DFT results

At the r²SCAN level, In substituting for Sn (InSn) (11-fold site) in Sr3Sn5 in Cmcm (1-in-20 replacement) shows a unit cell dimension a of 10.75 Å, a cell parameter along the b axis of 8.702 Å, a unit cell dimension c of 10.88 Å, an average nearest-neighbor distance at the 11-coordinate dopant site of 3.419 Å and a lattice volume change on a per-atom basis of 0.189 %.

At the r²SCAN level, Hf substituting for Sr (HfSr) in tausonite (SrTiO3) (1-in-8 replacement) (remark: doubtful: the cell's symmetry or starting geometry may have kept it from a lower structure) shows a unit cell dimension a of 3.893 Å, an average nearest-neighbor distance at the 12-coordinate dopant site of 2.598 Å and a lattice volume change on a per-atom basis of -1.038 %.

According to r2SCAN+rVV10, Ga substituting for As in Sb2AsS2 in C2/m (25% Ga) has a unit cell dimension a of 10.97 Å, a cell parameter along the b axis of 4.017 Å, a unit cell dimension c of 12.48 Å, an average nearest-neighbor distance at the 3-coordinate dopant site of 2.557 Å and a lattice volume change on a per-atom basis of 1.765 %.

At the r²SCAN level, gamma-Li3PS4 shows a unit cell dimension a of 7.728 Å, a cell parameter along the b axis of 6.582 Å and a unit cell dimension c of 6.189 Å. In the lab, Li3PS4 (Pmn21) shows a = 7.708, b = 6.535, c = 6.136 Å (powder, synchrotron X-ray diffraction, on the paper's own axes).